Calculated properties

| Crystal | Space group | Case | Method | Remark | Result | measured |
|---|---|---|---|---|---|---|
| rhombohedral Ga3Al2As5 | R3m | - | GFN1-xTB (tight binding) | - | average volume per atom 23.1 Å³ per atom | - |
| GaP | F-43m | on the lattice of InP | HSE06 | - | theoretical minimum vertical band gap 0.547 eV | unstrained GaP (zincblende, F-43m): smallest direct gap 2.78 eV (300 K, at zone centre) |
| trigonal AlB2As3 | P-3m1 | - | PBEsol+D3(BJ) | - | electronic density of states near the Fermi level (within about 0.4 eV) 0.333 states/eV per atom | - |
| rhombohedral Pb2STe | R-3m | - | optB88-vdW | - | average volume per atom 32.2 Å³ per atom | - |
| Y2In3GaN6 | Pmm2 | at 4 GPa | PBEsol | - | average volume per atom 12.5 Å³ per atom | - |
| CsCl-type RuAl | - | - | LDA | - | electronic density of states near the Fermi level (within about 0.2 eV) 0.778 states/eV per atom; average band velocity magnitude at E_F 5.675 10⁵ m/s; Drude plasma energy ħω_p averaged over directions 7.869 eV; mean ρ_0 × λ over crystal directions 5.536 10⁻¹⁶ Ω m² | - |
| trigonal Ga2AlPAs2 | P3m1 | +1.5% isotropic strain within the (11-20) plane | r2SCAN | - | out-of-plane strain ε_⊥ for the (11-20) orientation -0.747 % | - |
| rhombohedral Li2TaNbO6 | R3 | uniaxial strain ∥ [1-100]: +3% | PBE | - | m_e* 0.92 m_0 | - |
| SnGeO4 | Cmmm | -0.5% biaxial strain in the (001) plane | rigid-ion Morse (force field) | - | average volume per atom 10.6 Å³ per atom | - |
| hexagonal Y2Cu9Co3As7 | P-6 | - | PBE | - | total magnetic moment per atom 0.00 μB per atom | - |
| klockmannite CuSe | P6_3/mmc | -1.2% isotropic strain within the (0001) plane | PET-OMAD-S (machine-learned potential) | - | average volume per atom 19.0 Å³ per atom | unstrained CuSe (P63/mmc): volume 19.31 Å³/atom (diffraction) |
| trigonal MgCd2S3 | P3m1 | - | HSE06@PBE | - | theoretical minimum vertical band gap 2.539 eV | - |
| TlAuNAs | R3m | at 3 GPa | PBE | - | DOS at E_F 0.487 states/eV per atom; average band velocity magnitude at E_F 6.672 10⁵ m/s | - |
| 24R-SiC | - | -1.5% isotropic strain within the (0001) plane | PBEsol | - | hole conductivity effective mass (directional harmonic mean) 0.728 m_0; energy relative to the unstrained structure 9.024 meV atom⁻¹; ⟨σ_∥⟩ (tension positive) -9.496 GPa | unstrained SiC (phase not stated): hole mass 1 m_e (mean value) |
| monoclinic Al2SiO5 | C2/c | - | r2SCAN | - | theoretical minimum vertical band gap 6.913 eV | Al2SiO5 (Pnma): band gap 9.1 eV (single crystal, XPS valence edge plus core-level electron energy loss onset) |
| rhombohedral Mn3Co2O5 | R-3m | -1.5% isotropic strain within the (11-20) plane | CHGNet 0.3.0 (machine-learned potential) | - | average volume per atom 10.6 Å³ per atom | - |
| cubic BaTaO3 | Pm-3m | -1% isotropic strain within the (111) plane | rev-vdW-DF2 | - | average volume per atom 13.6 Å³ per atom | - |
| tetragonal Pd3Ni3Mn2N2 | P4mm | - | PBE | - | density 8.308 g/cm³; mean NN distance 2.103 Å; lattice parameter a 4.001 Å; c-axis lattice parameter 7.906 Å; avg. NN distance at the Mn site (12 neighbors) 2.821 Å | - |
| Pt2GaBi | Pmmn | -3% biaxial strain in the (001) plane | PET-OMat-S (machine-learned potential) | - | average volume per atom 20.1 Å³ per atom | - |
| Zn5SSe3Te | Imm2 | -1.5% biaxial strain in the (001) plane | LDA | - | energy relative to the unstrained structure 2.410 meV atom⁻¹; ⟨σ_∥⟩ (tension positive) -1.160 GPa | - |
| cubic Mg3ZnO4 | Pm-3m | - | PBE | - | m_e* 0.27 m_0 | - |
| orthorhombic ScPb2TaO6 | Imm2 | Pmm2-ordered, unlike-pair fraction 100% | r2SCAN | doubtful: it includes the strain energy of another functional's geometry | energy relative to the Amm2 ordering -20.06 meV atom⁻¹ | - |
| HfZr7N8 | C2/m | - | PBEsol | - | lattice parameter a 11.12 Å; cell length b 6.432 Å; c-axis lattice parameter 5.571 Å; density 8.207 g/cm³; mean NN distance 2.257 Å; lattice parameter β (conventional cell) 109.4 ° | - |
| MnPt5Ni6 | P4/mmm | - | MACE-MPA-0 (machine-learned potential) | - | formation energy -0.09 eV atom⁻¹ | - |
| monoclinic Ni4GeSi3 | Pm | -3% isotropic strain within the (001) plane | PBEsol | - | lattice parameter a 5.025 Å; cell length b 3.258 Å; c-axis lattice parameter 5.781 Å; density 6.872 g/cm³; mean NN distance 2.260 Å; shortest center-to-vertex distance in the Ge coordination polyhedron 2.302 Å | - |
| Mo2GaC MAX phase | P6_3/mmc | - | PBEsol | - | average volume per atom 13.0 Å³ per atom | - |
| KLaCrO3 | C2 | - | PBE+U | - | total magnetic moment per atom 0.00 μB per atom | - |
| LaFe4P12 | Im-3 | -1% biaxial strain in the (001) plane | PBEsol | - | average volume per atom 13.4 Å³ per atom | unstrained LaFe4P12 (Im-3): volume 14.13 Å³/atom (diffraction) |
| orthorhombic FePtPdNi | Pmmm | -2.4% isotropic strain within the (001) plane | MACE-MPA-0 (machine-learned potential) | - | average volume per atom 13.4 Å³ per atom | - |
| trigonal GaAlB2N4 | P3m1 | - | HSEsol | - | theoretical minimum vertical band gap 5.226 eV | - |
| orthorhombic In6P5As | C222 | - | r2SCAN | - | hole conductivity effective mass (directional harmonic mean) 0.144 m_0 | - |
| orthorhombic Si5CGe4 | Imm2 | - | MACE-MPA-0 (machine-learned potential) | without LO-TO splitting | highest-frequency Γ mode without LO–TO splitting 518 cm⁻¹ | - |